Simulation summary

With r2SCAN+rVV10, we obtain for V2CTe2 (space group #164) an E_form of -0.4 eV/atom.
With r2SCAN+rVV10, we obtain for RaGdAgTe3 (space group #63) an E_form of -1.5 eV/atom.
With r2SCAN+U+rVV10, we obtain for KMnFeCl6 (space group #149) an E_form of -1.5 eV/atom.
With r2SCAN+rVV10, we obtain for Pb2Cu(OH)2Br3 (space group #142) an E_form of -1.0 eV/atom.
With r²SCAN, we obtain for Cr2Pd6Au (space group #69) an E_form of -0.1 eV/atom.
With r2SCAN+rVV10, we obtain for C10H10ClNO3 (space group #2) an E_form of -0.4 eV/atom.
With r²SCAN, we obtain for La2InGe (space group #11) an E_form of -0.8 eV/atom.
Calculations on K3CdB5O10 (space group #14) with r²SCAN yield an E_form of -2.4 eV/atom.
With r2SCAN+rVV10, we obtain for Ba5Ga4Se10 (space group #42) an E_form of -1.6 eV/atom.
With r²SCAN, we obtain for Ti4Nb3Al (space group #123) an E_form of -0.1 eV/atom.
With r²SCAN, we obtain for ScHf2TiN4 (space group #10) an E_form of -2.0 eV/atom.
Calculations on Bi4(P2S6)3 (space group #14) with r2SCAN+rVV10 yield an E_form of -0.4 eV/atom.
With r²SCAN, we obtain for Nb5W4Mo (space group #123) an E_form of -0.1 eV/atom.
Calculations on Cu3GeTe4 (space group I-42m) with r2SCAN+rVV10 yield an E_form of -0.1 eV/atom.
Calculations on SrAl2B28 (space group P1) with r²SCAN yield an E_form of -0.1 eV/atom.
With r²SCAN, we obtain for BaPb3-type YAl3 an E_form of -0.5 eV/atom. Experimentally, YAl3 (P63/mmc) has a formation enthalpy of -186 kJ/mol (give or take 0.019, at 298 K, by high-temperature Calvet calorimetry).
Calculations on YZrCu (space group #63) with r²SCAN yield an E_form of -0.1 eV/atom.
With r²SCAN, we obtain for Sc5CuZn4 (space group #123) an E_form of -0.4 eV/atom.
With r2SCAN+rVV10, we obtain for Ba2PdPH (space group #11) an E_form of -0.9 eV/atom.
Calculations on ZrCuZn (space group #187) with r²SCAN yield an E_form of -0.2 eV/atom.
Calculations on Y12Al7P (space group #140) with r²SCAN yield an E_form of -0.5 eV/atom.
Calculations on C11H5AuCl2F5N (space group #2) with r2SCAN+rVV10 yield an E_form of -0.4 eV/atom.
Calculations on Mn2AlC (space group P63/mmc) with r²SCAN yield an E_form of -0.2 eV/atom.
With r²SCAN, we obtain for GeV4Se8 (space group #44) an E_form of -0.8 eV/atom.
With r²SCAN, we obtain for La2TiPd3Sn4 (space group P-4m2) an E_form of -0.8 eV/atom.
Calculations on Hf2VGe2 (space group #127) with r²SCAN yield an E_form of -0.7 eV/atom.
Calculations on Ga3AsTe3 (space group #31) with r2SCAN+rVV10 yield an E_form of -0.4 eV/atom.
With r2SCAN+U+rVV10, we obtain for CsYCrCl6 (space group #5) an E_form of -2.1 eV/atom.
With r²SCAN, we obtain for Hf4C2PS (space group P-6m2) an E_form of -1.4 eV/atom.
Calculations on Ne (space group #225) with r2SCAN+rVV10 yield an E_form of -0.1 eV/atom.
Calculations on La6PtTe2 (space group #189) with r2SCAN+rVV10 yield an E_form of -1.1 eV/atom.
With r²SCAN, we obtain for Np2C3 (space group I-43d) an E_form of -0.3 eV/atom.